With PET-MAD-S 1.6 (machine-learned potential), we obtain for Cs2TiSe3 (Cmcm, No. 63) a volume per atom of 35.2 Å³/atom.

Calculations on BaTaNbO6 (Cm) with LDA yield an enthalpy of formation of -3.20 eV per atom.

With OFR2, we obtain for SrCuZn2Ga (Imm2, No. 44) a volume per atom of 18.9 Å³/atom.

With r²SCAN, we obtain for A15 V3Au ((110) in-plane biaxial strain of +0.8%) a volume per atom of 14.3 Å³/atom. In experiments on unstrained V3Au (Pm-3m), the volume is 15.57 Å³/atom (diffraction).